Simulation summary

With r2SCAN, we obtain for W2Tc5Ge2 [I4/mmm] a shear modulus of 109 GPa and a Young's modulus of 290 GPa. In experiments on BAs (cubic, F-43m), the Young's modulus is 388 GPa (single crystal). In experiments on BAs (zinc blende, F-43m), the shear modulus is 128 GPa (single crystal, from measured elastic constants). With r2SCAN+rVV10, we obtain for wurtzite boron arsenide [P6_3mc] a shear modulus of 140 GPa and a Young's modulus of 316 GPa. Calculations on Ca3Y9Al18CrSiO48 [P1] with r2SCAN+U yield a shear modulus of 107 GPa and a Young's modulus of 267 GPa. In experiments on SrCO3 (Pnma), the shear modulus is 32 GPa (strontianite (aragonite type), single crystal, 298 K, aggregate from single-crystal stiffnesses, Brillouin spectroscopy). With r2SCAN, we obtain for strontianite (SrCO3) [Pnma] a shear modulus of 33 GPa and a Young's modulus of 85 GPa. With r2SCAN+U+rVV10, we obtain for FeSb2C6O6F12 [P4/mnc] a shear modulus of 8 GPa and a Young's modulus of 20 GPa. With r2SCAN, we obtain for TiVC2 [Fd-3m] a shear modulus of 218 GPa and a Young's modulus of 524 GPa. Calculations on Y2CF2 [P6_3mc] with r2SCAN yield a shear modulus of 65 GPa and a Young's modulus of 160 GPa. With r2SCAN+rVV10, we obtain for Tl2ScInS4 [P-3m1] a shear modulus of 30 GPa and a Young's modulus of 77 GPa. With r2SCAN, we obtain for BiIrTe6 [R-3] a shear modulus of 16 GPa and a Young's modulus of 40 GPa. With r2SCAN+D4, we obtain for ScNb2N2 [R-3m] a shear modulus of 109 GPa and a Young's modulus of 286 GPa. Calculations on K2AgAu [Cmcm] with r2SCAN+rVV10 yield a shear modulus of 12 GPa and a Young's modulus of 30 GPa. With r2SCAN, we obtain for Hg3Zn5Se8 [Pm] a shear modulus of 22 GPa and a Young's modulus of 58 GPa. Calculations on TiNbC2 [R-3m] with r2SCAN yield a shear modulus of 210 GPa and a Young's modulus of 507 GPa. With r2SCAN, we obtain for Sr2Hf3O8 [C2/m] a shear modulus of 51 GPa and a Young's modulus of 134 GPa. Calculations on tetragonal spinel Cu2GeO4 with r2SCAN+U yield a shear modulus of 61 GPa and a Young's modulus of 157 GPa. Calculations on HfVTe [P4/nmm] with r2SCAN yield a shear modulus of 31 GPa and a Young's modulus of 75 GPa.